MgSiN2 (P3m1) was studied in PET-OMat-S+D3(BJ) (machine-learned potential), where its shear modulus (Hill average) equals 87.22 GPa, its Young's modulus (Hill average) equals 220.7 GPa, its elastic constant C11 equals 293.4 GPa, its elastic constant C12 equals 104.5 GPa, its elastic constant C13 equals 69.42 GPa and its elastic constant C33 equals 337.8 GPa. As measured, MgSiN2 (Pna21) has a shear modulus of 113 GPa (powder) and a Young's modulus of 281 GPa (ceramic).
Within MACE-MPA-0 (machine-learned potential), Zr2PbBaO6 (Pmm2) is found to have a shear modulus (Hill average) of 64.73 GPa and a Young's modulus (Hill average) of 167.8 GPa.
AlPtCo2 (Pmmm) was studied in PET-OMat-S (machine-learned potential), where its shear modulus (Hill average) equals 73.16 GPa, its Young's modulus (Hill average) equals 192.4 GPa, its Poisson's ratio (Hill average) equals 0.315, its longitudinal speed of sound in a polycrystal equals 4.949 km/s, its transverse speed of sound in a polycrystal equals 2.573 km/s and its elastic Debye temperature equals 366.8 K.
Within PET-OMat-S (machine-learned potential), ordered CuMnAs0.5Sb0.5 (P4mm) is found to have a shear modulus (Hill average) of 17.45 GPa, a Young's modulus (Hill average) of 48.05 GPa, an elastic constant C11 of 96.35 GPa, an elastic constant C12 of 25.60 GPa, an elastic constant C13 of 58.40 GPa and an elastic constant C33 of 147.1 GPa.
Within SevenNet-0 (machine-learned potential), Ni6FePt (Cmmm) is found to have a shear modulus (Hill average) of 55.67 GPa and a Young's modulus (Hill average) of 153.6 GPa.
AgMo (P-6m2) was studied in EAM (force field), where its shear modulus (Hill average) equals 40.13 GPa, its Young's modulus (Hill average) equals 109.4 GPa, its elastic constant C11 equals 195.8 GPa, its elastic constant C12 equals 122.4 GPa, its elastic constant C13 equals 82.31 GPa and its elastic constant C33 equals 228.2 GPa.
Within r2SCAN, chalcopyrite SnCdAs2 is found to have a shear modulus (Hill average) of 25.73 GPa, a Young's modulus (Hill average) of 66.89 GPa, an elastic constant C11 of 78.15 GPa, an elastic constant C12 of 44.32 GPa, an elastic constant C13 of 44.92 GPa and an elastic constant C33 of 76.27 GPa. Measurements on SnCdAs2 (I-42d) find a Young's modulus of 75 GPa.
Nb4AlN5 (C2/m) was studied in PET-OMat-S (machine-learned potential), where its shear modulus (Hill average) equals 122.0 GPa, its Young's modulus (Hill average) equals 315.7 GPa, its Poisson's ratio (Hill average) equals 0.294, its longitudinal speed of sound in a polycrystal equals 7.530 km/s, its transverse speed of sound in a polycrystal equals 4.065 km/s and its elastic Debye temperature equals 616.0 K.